First-principles data

Crystal	Symmetry	Theory	Result	lab value
stannite-type copper cadmium tin selenide	-	rev-vdW-DF2	cell length a 5.878 Å; unit-cell parameter c 11.530 Å	a = 5.819 Å (tetragonal)
YGa2	P6/mmm	vdW-DF2	cell length a 4.311 Å; unit-cell parameter c 4.236 Å	a = 4.217, c = 4.111 Å (diffraction)
Mg₂GeSe₄	No. 62	rVV10	cell length a 13.633 Å; unit cell dimension b 7.929 Å; unit-cell parameter c 6.428 Å	-
β-GeS2	P21/c	HSEsol	cell length a 6.727 Å; unit cell dimension b 16.159 Å; unit-cell parameter c 12.161 Å; beta 91.17 deg	a = 6.695, b = 16.037, c = 11.423 Å (monoclinic layered, single crystal, 300 K, single-crystal X-ray diffraction, on the paper's own axes)
MnP-type NiSi	Pnma	revPBE+D3	cell length a 5.072 Å; unit cell dimension b 3.333 Å; unit-cell parameter c 5.478 Å	a = 5.186, b = 3.331, c = 5.625 Å (powder X-ray diffraction, on the paper's own axes)
ZrPd	Cmcm	vdW-DF-cx	cell length a 3.324 Å; unit cell dimension b 10.308 Å; unit-cell parameter c 4.341 Å	-
NbN	Fm-3m	r2SCAN+D3	cell length a 4.395 Å	a = 4.394 Å (NaCl type, 298 K)
Co2MnSn	Fm-3m	revPBE+D3	cell length a 5.908 Å	a = 6 Å (L2_1 Heusler, bulk)
zinc-blende magnesium sulfide	-	rVV10	cell length a 5.686 Å	a = 5.62 Å (zincblende)
TaCl5	C2/m	revPBE+D3	cell length a 18.323 Å; unit cell dimension b 17.819 Å; unit-cell parameter c 5.806 Å; beta 90.47 deg	-
bixbyite yttrium oxide	-	PBE0	cell length a 10.589 Å	a = 10.6 Å (bixbyite, phase in directionally solidified NiO-Y2O3 eutectic, X-ray diffraction)
rock-salt TmAs	Fm-3m	GGA-PBEsol	cell length a 5.654 Å	a = 5.711 Å (NaCl type)
L12 Mn3Ir	Pm-3m	optB86b-vdW	cell length a 3.654 Å	a = 3.794 Å (γ', ordered Cu3Au type)
ReCl3	R-3m	vdW-DF3-opt2	cell length a 10.206 Å; unit-cell parameter c 20.182 Å	a = 10.27, c = 20.37 Å
copper indium telluride (CuInTe₂)	No. 122	HSE06+D3	cell length a 6.137 Å; unit-cell parameter c 12.307 Å	a = 6.16 Å (chalcopyrite, X-ray diffraction)
C15 yttrium dialuminide	-	r2SCAN meta-GGA	cell length a 7.855 Å	a = 7.857 Å
CsGdCdSe₃	No. 63	GGA-PBE	cell length a 4.343 Å; unit cell dimension b 16.337 Å; unit-cell parameter c 11.289 Å	a = 4.278, b = 15.832, c = 11.155 Å (153 K, diffraction, on the paper's own axes)
MoPt2-type VPt₂	No. 71	HSEsol	cell length a 2.710 Å; unit cell dimension b 3.802 Å; unit-cell parameter c 8.258 Å	a = 2.73, b = 3.8, c = 8.323 Å (diffraction, on the paper's own axes)
L12 trinickel silicide	-	GGA-PBEsol	cell length a 3.461 Å	a = 3.5 Å (L1_2)
manganese(II,III) oxide (Mn₃O₄)	No. 141	RPBE	cell length a 5.799 Å; unit-cell parameter c 9.844 Å	a = 5.762, c = 9.439 Å (tetragonal)
spinel MnCr2S4	Fd-3m	BLYP	cell length a 10.236 Å	a = 10.11 Å (diffraction)
CsCeCdSe3	Cmcm	GGA-PBEsol	cell length a 4.356 Å; unit cell dimension b 15.777 Å; unit-cell parameter c 11.256 Å	a = 4.388, b = 15.758, c = 11.424 Å (153 K, diffraction, on the paper's own axes)
RuO2	P42/mnm	vdW-DF2	cell length a 4.609 Å; unit-cell parameter c 3.196 Å	a = 4.491, c = 3.106 Å (tetragonal)
Sc₂Co	No. 140	r2SCAN meta-GGA	cell length a 6.280 Å; unit-cell parameter c 5.632 Å	a = 6.375, c = 5.616 Å (CuAl2 type)
θ-Fe₄Al₁₃	-	r2SCANh	cell length a 15.347 Å; unit cell dimension b 8.075 Å; unit-cell parameter c 12.386 Å; beta 107.80 deg	a = 15.495, b = 8.084, c = 12.491 Å (monoclinic, powder XRD, on the paper's own axes)
wurtz-stannite Cu₂CdSiS₄	-	BLYP	cell length a 7.816 Å; unit cell dimension b 6.657 Å; unit-cell parameter c 6.410 Å	a = 7.609, b = 6.481, c = 6.249 Å (single crystal, 296 K, single-crystal XRD, on the paper's own axes)
BaCuTeF	No. 129	MS2	cell length a 4.385 Å; unit-cell parameter c 9.374 Å	a = 4.43, c = 9.371 Å (cell quoted from ICSD entry 245624)
Cs	Im-3m	rev-vdW-DF2	cell length a 5.976 Å	a = 6.16 Å (bcc, 293 K)
B2 YRh	-	LAK	cell length a 3.477 Å	a = 3.407 Å (diffraction)
AuIn2	Fm-3m	SCAN	cell length a 6.487 Å	a = 6.51 Å (CaF2 type)
tetragonal WSi2	I4/mmm	optB86b-vdW	cell length a 3.223 Å; unit-cell parameter c 7.853 Å	a = 3.21, c = 7.829 Å (tetragonal)
CdSiP2	I-42d	MS2	cell length a 5.676 Å; unit-cell parameter c 10.448 Å	a = 5.678, c = 10.431 Å (chalcopyrite, 298 K)